Calculated properties

[HSE06@PBE] nitratine (NaNO3) (R-3c): computed widest gap near the Fermi level = 5.194 eV, computed gap between filled and empty levels = 5.194 eV
[PBE] Ti3CN2 (P-3m1), neutral vacant Ti site (next to 6 N), cell size N_atoms = 24: mean outward shift of the defect site's first shell of neighbours = 0.080 Å, largest shift of a host atom = 0.080 Å
[PBE] TaTiS2(100) (Imm2), thickness t = 4.9 Å: mean distance to the nearest neighbour = 2.464 Å, distance between the film's outermost nuclei = 3.711 Å, shortest distance between two atoms = 2.417 Å
[HSE06] CdCl2 (R-3m): computed band gap = 4.90 eV; vs experimental value: band gap = 6.4 eV (single crystal, near-normal-incidence reflectance)